- CrNbPb (No. 189): PW91 net magnetization 0.71 μB/atom
- BrPSn (No. 156): TPSS (remark: doubtful: it includes the strain energy of another functional's geometry) formation energy per atom -0.21 eV atom⁻¹
- cobalt monotelluride (CoTe) (No. 63): DFT (PBE) (remark: doubtful: it includes the strain energy of another functional's geometry) formation energy per atom -0.04 eV atom⁻¹; vs observed: CoTe (NiAs type, P63/mmc): formation enthalpy -37.6 kJ/mol (298 K)
- MoSnTe6Ti (No. 8): DFT (PBE) formation energy per atom -0.30 eV atom⁻¹
- pyrite-type platinum dibismuthide (No. 205): DFT (PBEsol) lattice parameter a 6.722 angstrom, crystal density 13.40 g/cm3, average nearest-neighbour interatomic distance 2.777 angstrom; vs observed: a = 6.683 Å (α, cubic, powder, X-ray diffraction), density 13.526 g/cm³ (pyrite, 298 K)
- CoPd (R-3m), -1.5% uniaxial strain along [0001]: DFT (LDA) net magnetization 1.06 μB/atom; vs observed: unstrained CoPd (alloy, Fm-3m): saturation moment per atom 1.165 μB (magnetic induction)
- CrHfN3Ti (No. 156), +1.2% uniaxial deformation along [0001]: DFT (PBEsol) V/N 9.7 A^3/atom
- AlAsIn2Sb2 (No. 156), +1.2% equibiaxial strain in (0001): DFT (r2SCAN) minimum optical phonon frequency ω_min at the Γ point (imaginary modes negative) 34.57 1/cm
- C2MgNb (No. 123): MACE-MPA-0 (machine-learned potential) V/N 11.4 A^3/atom
- Al2HfO6Sr (No. 155): mBJ calculated band-gap energy 5.12 eV
- GePt2Si (No. 26), -0.75% equibiaxial strain in (001): DFT (PBE) V/N 16.1 A^3/atom
- O6PbSrTi2 (No. 123): DFT (PBE) V/N 12.3 A^3/atom
- GeO4Zr (No. 59): DFT (r2SCAN) hole effective mass m_h* harmonically averaged over directions 1.390 mₑ
- GeS3SeSn (No. 1): DFT (r2SCAN) lattice parameter a 5.835 angstrom, lattice constant b 5.941 angstrom, c lattice constant 6.270 angstrom, crystal density 3.684 g/cm3, average nearest-neighbour interatomic distance 2.279 angstrom, d_min(Se–first shell) 2.356 angstrom
- LiYAgP2 (Pmmm), +1% uniaxial strain along [010]: DFT (r2SCAN) N(E) within ~0.2 eV of E_F 0.323 states/eV per atom
- rhombohedral lanthanum gallium oxide, -0.75% equibiaxial strain in (0001): PET-OMAD-S (machine-learned potential) strain energy E_s 1.589 meV atom⁻¹, avg. in-plane stress (+ = tension) -2.851 GPa
- AlGaMn2Sn2 (No. 99): DFT (PBEsol) calculated band-gap energy 0.00 eV
- Ge2O8SiSn (No. 5), -3% equibiaxial strain in (100): SevenNet-0 (machine-learned potential) strain energy E_s 3.401 meV atom⁻¹, avg. in-plane stress (+ = tension) -1.139 GPa
- TiGe3O8 (C2/m), on the lattice of SnGe3O8: optB86b-vdW+U electron effective mass m* 0.31 mₑ
- PdTe2 (Pa-3), at 2 GPa: DFT (PBEsol) minimum optical phonon frequency ω_min at the Γ point (imaginary modes negative) 53.33 1/cm
- 2H-WSe2 (P63/mmc), at 1.5 GPa: PBE+D3(BJ) (remark: without LO-TO splitting) maximum zone-center phonon frequency (no LO-TO splitting) 309 1/cm; vs observed: WSe2 (P63/mmc) at ambient pressure: highest zone-centre phonon 310 cm⁻¹ (resonant Raman scattering)
- Al2Ir (No. 123): DFT (PBEsol) minimum optical phonon frequency ω_min at the Γ point (imaginary modes negative) 189.9 1/cm
- molybdenum(IV) selenide (MoSe2), nanosheet: LAK average in-plane Young's modulus of the sheet 103.0 N/m
- L12 ScPd3 (Pm-3m), on the lattice of LuPd3: DFT (PBEsol) stiffness matrix element C44 76.04 GPa, ν_VRH 0.301, longitudinal wave velocity of the polycrystalline aggregate 4.655 km s⁻¹, transverse sound velocity v_t of the polycrystalline aggregate 2.483 km s⁻¹, θ_D^el 325.9 K